(001)-oriented NiPdSi2 surface (P2_1), 9.3 Å film / DFT-r2SCAN / work function Φ: 4.52 eV
(010)-oriented Ni2Ge surface (Pnma), 5.7 Å film / DFT-PBEsol / work function Φ: 4.86 eV
CSi3 (R3m), (11-20) surface, 9.9 Å film / DFT (LDA) / work function Φ: 4.88 eV
CuAg2, (0001)-oriented film, about 13 Å thick ({111} on the underlying cubic axes), with Au for the outermost Ag / DFT (LDA) (remark: doubtful: the k-mesh, or the interpolation on it, may be too coarse) / work function Φ: 5.21 eV
AuMg, (110)-oriented film, about 9 Å thick, with Cd for the outermost Mg / DFT-PBEsol / work function Φ: 4.53 eV
(110)-oriented MoTiN surface (I4_1md), 4.4 Å film / DFT-PBEsol / work function Φ: 3.71 eV
(0001)-oriented Ru3Mo surface (P6_3/mmc), 8.6 Å film / DFT-PBE / work function Φ: 4.68 eV
(001)-oriented bcc In surface, 9.3 Å film / DFT-PBEsol / work function Φ: 3.95 eV; vs experiment: In (I4/mmm): work function = 4.12 eV
1T-VS2 (P-3m1), sheet, 1 layer / DFT (LDA) / work function Φ: 5.68 eV
GaTlSeTe (R3m), 2D sheet, 2 layers / DFT (LDA) (remark: doubtful) / work function Φ: 4.74 eV
(010)-oriented ordered Sb2Se1.5Te1.5 surface (C2/m), 6.2 Å film / DFT-PBE / work function Φ: 4.88 eV
HfZrN2 (P-6m2), (11-20) surface, 4.8 Å film / DFT-PBE / work function Φ: 3.70 eV
(11-20)-oriented FeNi surface (P-6m2), 7.4 Å film / DFT-r2SCAN / work function Φ: 4.13 eV
(110)-oriented AgMg2Li surface (Fm-3m), 11.8 Å film / DFT-PBE / work function Φ: 3.86 eV
(001)-oriented Ni3Co2 surface (Immm), 6.1 Å film / DFT-PBEsol / work function Φ: 4.43 eV
HfNCl, Nb on the Hf site in a sheet, 1 in 8 / DFT-HSE06 (remark: doubtful) / work function Φ: 4.14 eV
Y2C2IBr, neutral Br-on-I antisite in a sheet, 24-atom cell / DFT-PBE (remark: doubtful) / work function Φ: 4.54 eV
(010)-oriented AlMo2WN4 surface (Cm), 4.6 Å film / DFT-r2SCAN / work function Φ: 3.54 eV
(100)-oriented NiCo2Si6 surface (Immm), 5.7 Å film / DFT-r2SCAN / work function Φ: 4.98 eV
(100)-oriented MoZrTe8 surface (P422), 19.4 Å film / DFT-PBEsol / work function Φ: 4.88 eV
Al3In2ScS3Te6, 2D sheet / DFT-PBE (remark: doubtful) / work function Φ: 5.42 eV
(100)-oriented ordered Al0.75In0.25 surface (I4/mmm), 8.4 Å film / DFT-PBE / work function Φ: 4.21 eV
(010)-oriented PdPtSi2 surface (Pmc2_1), 6.1 Å film / DFT-PBE / work function Φ: 4.88 eV
(010)-oriented CrSb2 surface (Pnnm), 16.9 Å film / DFT-PBEsol / work function Φ: 4.60 eV
WSTe (R3m), 2D sheet, 4 layers / PBE+D3(BJ) (remark: doubtful) / work function Φ: 5.68 eV
(100)-oriented Ag surface (C2/m), 10.3 Å film / PBE+D3(BJ) / work function Φ: 4.21 eV; vs experiment: Ag (Fm-3m): work function = 4.6 eV ((100) face)
(100)-oriented NbTiO4 surface (Cmmm), 6.7 Å film / DFT-r2SCAN / work function Φ: 4.68 eV
(10-10)-oriented PdCo surface (R-3m), 5.4 Å film / DFT-PBE / work function Φ: 4.64 eV
MoSeTe (Pmn2_1), 2D sheet, 2 layers / DFT (LDA) (remark: doubtful) / work function Φ: 4.59 eV
MnAu2Al (Fm-3m), (110) surface, 4.5 Å film / DFT-PBE / work function Φ: 4.55 eV
(010)-oriented InPt4Sb surface (C2/m), 4.0 Å film / DFT-PBEsol / work function Φ: 4.88 eV
CaCd3 (Pm-3m), (111) surface, 7.9 Å film / DFT-PBEsol / work function Φ: 3.40 eV